vdW-DF3-opt2 gives In3Se2S (space group P3m1) a theoretical max. energy gap near EF of 0.392 eV and a theoretical HOMO-LUMO gap of 0.392 eV.
rVV10 predicts that a Ti-for-Bi substitution (TiBi) (5-fold site) in BiSbSe3 (space group Pmn2_1) (1 out of 8) has a theoretical max. energy gap near EF of 0.639 eV and a theoretical HOMO-LUMO gap of 0.000 eV.
DD-r2SCANH gives a neutral O vacancy defect (VO) (next to 3 Ge and 1 Mg) in Sn3Mg4Ge3O16 (space group P3m1) (supercell size: 26 atoms) a theoretical max. energy gap near EF of 4.524 eV and a theoretical HOMO-LUMO gap of 4.524 eV.
HSE gives Hg substituting for Ga (site 7 of 7) in Ga7P4As3 (space group Cm) (1 in 14) a theoretical max. energy gap near EF of 1.571 eV and a theoretical HOMO-LUMO gap of 0.000 eV.
DD-RSH-CAM gives MgTiTa2O8 (magnesium titanium tantalum oxide) (space group C2) a theoretical max. energy gap near EF of 5.713 eV and a theoretical HOMO-LUMO gap of 5.713 eV.
HSE gives In3GaAl4As8 (indium gallium aluminum arsenide) (space group Pm) a theoretical max. energy gap near EF of 1.501 eV and a theoretical HOMO-LUMO gap of 1.501 eV.
PBEsol+SOC predicts that a Cu-for-Mg substitution (CuMg) in wolframite-type magnesium tungstate (25% Cu doping) (remark: doubtful) has a theoretical max. energy gap near EF of 2.033 eV. Experimentally, undoped MgWO4 (P2/c) has a band gap of 4.95 eV (77 K, excitation threshold of thermally stimulated luminescence).
DFT-LDA predicts that Mg substituting for Li in Li2TlAsS4 (space group I-42m) (1 in 8) has a theoretical max. energy gap near EF of 1.069 eV and a theoretical HOMO-LUMO gap of 0.000 eV.
HSE predicts that a Sb-for-S substitution (SbS) (site 5 of 5) in Zn2Cd4S5Te (space group P1) (1 out of 10) (remark: doubtful) has a theoretical max. energy gap near EF of 0.485 eV, a net spin magnetic moment per cell of 1 μB and a maximum local spin moment of 0.338 μB.
DD-PBE0 gives RbKMgH4 (rubidium potassium magnesium hydride) (space group I4mm) a theoretical max. energy gap near EF of 5.717 eV and a theoretical HOMO-LUMO gap of 5.717 eV.
GW (G0W0 from r2SCAN) gives a neutral Al vacancy in In2AlN3 (space group P63mc) (48-atom cell) a theoretical max. energy gap near EF of 0.787 eV and a theoretical HOMO-LUMO gap of 0.787 eV.
AM05 gives N substituting for O (site 1 of 5) in NaBaScSi2O7 (space group P21/m) (1 in 14) a theoretical max. energy gap near EF of 3.695 eV and a theoretical HOMO-LUMO gap of 0.797 eV.
HSE predicts that a Ge-for-Al substitution (GeAl) (site 2 of 2) in In2AlP3 (indium aluminum phosphide) (space group Pm) (1 out of 4) has a theoretical max. energy gap near EF of 0.866 eV and a theoretical HOMO-LUMO gap of 0.000 eV.
CAM-B3LYP predicts that Rb2AcLaS4 (rubidium actinium lanthanum sulfide) (space group P2/m) has a theoretical max. energy gap near EF of 6.560 eV and a theoretical HOMO-LUMO gap of 6.560 eV.
HSE gives Sn substituting for Ga (next to 3 As and 1 Se) in Ga5As3Se3 (space group Pmm2) (1 in 30) a theoretical max. energy gap near EF of 1.248 eV and a theoretical HOMO-LUMO gap of 0.000 eV. In experiments on undoped Ga2.5As1.5Se1.5 (alloy, sphalerite, F-43m), the band gap is 1.6 eV (conductivity and Hall vs temperature).
HSE predicts that WNa3O3F3 (space group R3) has a theoretical max. energy gap near EF of 6.093 eV and a theoretical HOMO-LUMO gap of 6.093 eV.
DD-r2SCANH predicts that LaBiO4 (lanthanum bismuth oxide) (space group P2_1/c) (remark: doubtful) has a theoretical max. energy gap near EF of 2.680 eV.
HSE predicts that Ca3Co2O6 (calcium cobalt oxide) (space group R-3c) has a theoretical max. energy gap near EF of 2.288 eV, a theoretical HOMO-LUMO gap of 2.288 eV and a maximum local spin moment of 3.091 μB. Experiment gives it an ordered moment of 5.25 μB (trigonal, single crystal, for Co, magnetometry). Experiment gives Ca3Co2O6 (R-3c) a band gap of 1.55 eV (film, 100 nm, optical absorption).
HSE predicts that a neutral Sc vacancy defect (VSc) (site 1 of 2) in Y2Sc4InN7 (yttrium scandium indium nitride) (space group C2/m) (supercell size: 42 atoms) has a theoretical max. energy gap near EF of 1.313 eV, a theoretical HOMO-LUMO gap of 0.000 eV, a net spin magnetic moment per cell of 3 μB and a maximum local spin moment of 0.532 μB.
r²SCAN gives a neutral S vacancy defect (VS) (site 2 of 2) in CsAcS2 (cesium actinium sulfide) (space group R3m) (supercell size: 28 atoms) a theoretical max. energy gap near EF of 2.679 eV and a theoretical HOMO-LUMO gap of 0.433 eV.
HSE predicts that a Sb-for-Li substitution (SbLi) in lithium oxide (space group Fm-3m) (1 out of 16) has a theoretical max. energy gap near EF of 2.348 eV and a theoretical HOMO-LUMO gap of 2.348 eV. In the lab, undoped Li2O (Fm-3m) shows a band gap of 8.0 eV.
GGA-PBEsol predicts that Ag substituting for Ti in anatase TiO2 (space group I41/amd) (1 in 10) has a theoretical max. energy gap near EF of 1.045 eV and a theoretical HOMO-LUMO gap of 0.282 eV. In the lab, undoped TiO2 (anatase, I41/amd) shows a band gap of 3.3 eV.
B1WC predicts that an Al-for-Sc substitution (AlSc) (4-fold site) in Sc5AgSe8 (scandium silver selenide) (space group I-4m2) (1 out of 10) has a theoretical max. energy gap near EF of 1.657 eV and a theoretical HOMO-LUMO gap of 1.657 eV.
HSE predicts that CdZn2Te3 (space group C2221) has a theoretical max. energy gap near EF of 1.884 eV and a theoretical HOMO-LUMO gap of 1.884 eV.